- SrLi2Br4 (C2/m): r²SCAN formation energy -1.99 eV/atom
- Mn4Cu7Sr6O10S6 (Cmm2): r²SCAN density 5.36 g/cm³, energy above competing phases 15 meV/atom, cohesive energy 4.74 eV/atom, states at Fermi level 0.15 per eV per atom
- YLa3TlNa3Se8 (R-3m): r²SCAN volume 28.9 Å³/atom
- Sc4Zr2Cu8Be12Zn3 (C2/m): r²SCAN formation energy -0.25 eV/atom
- Zn2BaAs2 (P-3m1): r²SCAN volume 24.2 Å³/atom [observed: Zn2BaAs2 (Pnma): volume = 23.19 Å³/atom (diffraction)]
- Mn3Ge2O25P6 (R-3): r2SCAN+U magnetic moment 0.00 μB/atom
- NaHTeOF6 (P1): HSE calculated band gap 5.30 eV
- Ga5IrSi3O15 (P21/m), carriers: both: HSE06 with spin-orbit coupling where it matters, at 300 K density-of-states mass of the electrons in HSE06 0.40 mₑ, density-of-states mass of the holes in HSE06 8.58 mₑ
- Zn5Ba4As4O3 (Pmna): r²SCAN bulk modulus 56 GPa
- TiLu2O5 (Cmcm): r²SCAN density 7.15 g/cm³, energy above competing phases 64 meV/atom, cohesive energy 7.08 eV/atom
- RuSn2H6 (Fm-3m), (210) surface: r2SCAN+rVV10 (remark: perhaps lowered by a distortion) surface energy 0.20 J/m2
- Co2Fe3MnSi2 (R3m): r²SCAN volume 10.7 Å³/atom
- TiGa7Mg15CuAg8S32 (P1): r2SCANh volume 21.9 Å³/atom
- double perovskite ScBa2SbO6: r²SCAN (remark: without LO-TO splitting) highest zone-center phonon 748 cm-1
- Co20CsAs6 (Cmmm): r²SCAN shear modulus 63 GPa, Young's modulus 159 GPa
- CaFe2O4-type Y2SrO4: r²SCAN magnetic moment 0.00 μB/atom
- NbNaS6(011) surface (Cmcm): r²SCAN (remark: perhaps lowered by a distortion) surface energy 0.09 J/m2
- MnZnTeO6 (P-31c): r2SCAN+U shear modulus 67 GPa, Young's modulus 174 GPa
- ZnNiP2S6 (P21/c): HSE calculated least direct gap 2.82 eV
- MgWN2 (P-6m2), elements: metals: r²SCAN energy of the cheapest swap of two unlike atoms 5.73 eV
- IrPr3Te4(110) surface (Cc): r2SCAN+rVV10 surface energy 0.85 J/m2
- InTe (P6_3/mmc): r²SCAN density 5.35 g/cm³, energy above competing phases -53 meV/atom, cohesive energy 2.81 eV/atom [observed: InTe (I4/mcm): density = 6.29 g/cm³ (298 K)]
- Hf2Ta4Rh5Ir2Sb7 (C2): r²SCAN calculated band gap 0.90 eV
- HfPb2O4 (I4/mmm): r²SCAN shear modulus 32 GPa, Young's modulus 78 GPa